spinel Cr2CdS4 | PBE0 | lattice parameter a 10.279 Å [experiment: a = 10.21 Å (spinel)]
RbCuZrS3 (rubidium copper zirconium sulfide) (No. 63) | PBE0 | lattice parameter a 3.770 Å | b 14.813 Å | lattice constant c 9.815 Å [experiment: a = 3.76 Å (single crystal, 293 K, single-crystal X-ray diffraction, on the paper's own axes)]
Ni3V2O8 (Cmce) | r2SCAN+D3 | isotropic modulus of rigidity 72.5 GPa | isotropic modulus of elasticity E 188 GPa | polycrystalline Poisson's ratio ν 0.294 | elastic stiffness c11 242 GPa | elastic stiffness c12 104 GPa | elastic stiffness c13 101 GPa
paratellurite (TeO2) | r2SCAN (remark: of the electrons alone, at long wavelengths) | birefringence 0.144 [experiment: size of the birefringence 0.16 (paratellurite, single crystal, at 589 nm)]
PbSiO3 (No. 13) | r2SCAN | lattice parameter a 11.248 Å | b 7.058 Å | lattice constant c 13.032 Å [experiment: a = 11.195, b = 7.037 Å (single crystal, single-crystal X-ray diffraction, on the paper's own axes)]
alpha-WCl6 | vdW-DF3-opt2 | ΔE_f -1.07 eV per atom [experiment: formation enthalpy -141.9 kcal/mol, or -0.8791 eV/atom (298 K)]
rock-salt HfC | PBE | average volume per atom 12.6 Å³ per atom
rock-salt PbSe (No. 225) | PBE0 | bulk elastic modulus 52 GPa [experiment: bulk modulus 50 GPa]
Mn2Al3Si3O14H3 (No. 11) | BLYP | isotropic modulus of rigidity 66.8 GPa | isotropic modulus of elasticity E 168 GPa | polycrystalline Poisson's ratio ν 0.258 | elastic stiffness c11 184 GPa | elastic stiffness c12 74.1 GPa | elastic stiffness c13 71.5 GPa
Ca2InNbO6 (calcium indium niobium oxide) (No. 14) | PBE (remark: of the electrons alone, at long wavelengths) | refractive index (RI) 2.19 | birefringence 0.0311
D022 Al3V | OFR2 | average volume per atom 14.3 Å³ per atom
β-FeSi2 | RPBE | longitudinal acoustic velocity (v_L) 8.33 km/s | transverse sound velocity 5.05 km/s | Debye temperature T_D 712 K [experiment: Debye temperature 630 K (0 K, calorimetric, heat capacity)]
ilmenite FeTiO3 (R-3), on the r2SCAN+U structure | G₀W₀@r2SCAN+U | calculated direct band gap 1.88 eV
YAG (Al5Y3O12) (No. 230) | PET-OMAD, harmonic, on a structure that the potential relaxed and DFT didn't (remark: without LO-TO splitting) | highest Γ-point phonon frequency 840 cm⁻¹ [experiment: highest zone-centre phonon 857 cm⁻¹ (garnet, powder, 300 K, Raman spectroscopy)]
CuMnO2 (C2/m) | vdW-DF3-opt2 | ΔE_f -1.35 eV per atom
kamiokite (Mo3Fe2O8) | r2SCAN | ΔE_f -1.89 eV per atom